Calculated properties

Compound; Symmetry; System; experiment; Theory; Remark; Result
AlAgSe2O8; #12; 4 GPa; -; DFT-PBEsol; doubtful; direction-averaged hole mass m_h (harmonic mean) 1.913 m₀
MnP-type RuP; -; -; a = 5.524, c = 6.128 Å (orthorhombic Pnma, 300 K, powder XRD, on the paper's own axes), density 8.194 g/cm³ (x-ray); DFT-r2SCAN; -; "lattice constant a 5.525 angstrom; b-axis lattice constant 3.173 angstrom; lattice parameter c 6.148 angstrom; mass per unit volume 8.137 g/cm^3; mean NN distance 2.326 angstrom; d_min(P–first shell) 2.326 angstrom"
Li4K2SbAs; #25; biaxial ε_∥ = +2.25%, (001) plane; -; PBEsol+D3(BJ); -; average volume per atom 23 Å³/atom
SrAuAl2Ge; I4mm; -; -; BEEF-vdW; -; N(E) within ~0.2 eV of E_F 0.270 states/eV per atom
HfBaS3; #148; -; -; DFT-HSE06; -; formation energy -2.0 eV/atom
K2NiF4-type Ca2SiO4; -; -; Ca2SiO4 (phase not stated): Young's modulus 140 GPa; DFT-r2SCAN; -; "Hill-averaged shear modulus G_H 112.0 GPa; VRH-averaged elastic modulus E 276.1 GPa; elastic stiffness coefficient c11 290.9 GPa; elastic stiffness coefficient c12 98.84 GPa; elastic stiffness coefficient c13 113.5 GPa"
AlIrTiMg; #216; -; -; DFT-HSE06; -; bulk elastic modulus 167 GPa
Sc2S2Se; #71; -; -; DD-RSH-CAM; -; calculated direct band gap 2.841 eV
AgMgCl3; #148; -; -; vdW-DF-cx; -; calculated band gap 3.1 eV
Nd3GeN; Pm-3m; -; -; PET-OMat-S (machine-learned potential); -; lowest zone-centre optic mode frequency (negative when imaginary) 72.77 cm-1
MgBa2Se2F2; #115; at the lattice parameters of Ba2CdSe2F2; -; DFT-r2SCAN; -; "mean NN distance 2.642 angstrom; ⟨d⟩ from the Mg site to its 4 NNs 2.643 angstrom"
Sb3As5O14; #2; -; -; SevenNet-l3i5+D3(BJ) (machine-learned potential); -; "Hill-averaged shear modulus G_H 31.08 GPa; VRH-averaged elastic modulus E 69.62 GPa; Poisson's ratio (Hill) 0.120; longitudinal wave velocity of the polycrystalline aggregate 3.639 km/s; transverse wave speed c_T in a polycrystalline solid 2.391 km/s; Debye temperature from elastic constants 328.4 K"
Bi4As2Se3; #164; -; -; MACE-MPA-0+D3(BJ) (machine-learned potential); -; "Hill-averaged shear modulus G_H 16.98 GPa; VRH-averaged elastic modulus E 44.95 GPa; elastic stiffness coefficient c11 75.35 GPa; elastic stiffness coefficient c12 32.65 GPa; elastic stiffness coefficient c13 33.25 GPa; elastic stiffness coefficient c33 46.09 GPa"
As2S2Se; R3m; on the lattice of Sb2S2Se; -; r2SCAN+D3(BJ); -; CBM effective mass 0.19 m₀
AgLi2IrH6; P-3m1; +1% biaxial strain in the (0001) plane, other dimensions held; -; AM05; -; calculated band gap 1.9 eV
GeSc2S4; #66; -; -; MS2; doubtful: it includes the strain energy of another functional's geometry; formation energy -1.4 eV/atom
Nb5Si3; #140; 8 GPa; -; r2SCAN+D3(BJ)-ATM; -; N(E) within ~0.4 eV of E_F 0.378 states/eV per atom
SnPtHf6; #147; -; -; TM; -; N(E) within ~0.4 eV of E_F 0.864 states/eV per atom
Ru2AlLaO6; #146; -; -; PBEsol+DMFT; -; "largest persistent d-electron local moment in the paramagnet 0.184 μB; largest unscreened (instantaneous) d-shell local moment 1.306 μB"
AgPt3Si6; #166; -; -; DFT-HSE06; -; calculated band gap 0.0 eV
EuS2; P21/c; -; -; PET-OMat-S (machine-learned potential); -; average volume per atom 22 Å³/atom
IF5; #36; 1 GPa; -; evGW0@PBEsol; -; calculated band gap 8.9 eV
Ni6Ti2B; #225; -; -; MACE-MPA-0 (machine-learned potential); -; bulk elastic modulus 187 GPa
Ga3NiLa; #107; -; -; DFT-PBEsol; -; N(E) within ~0.2 eV of E_F 0.497 states/eV per atom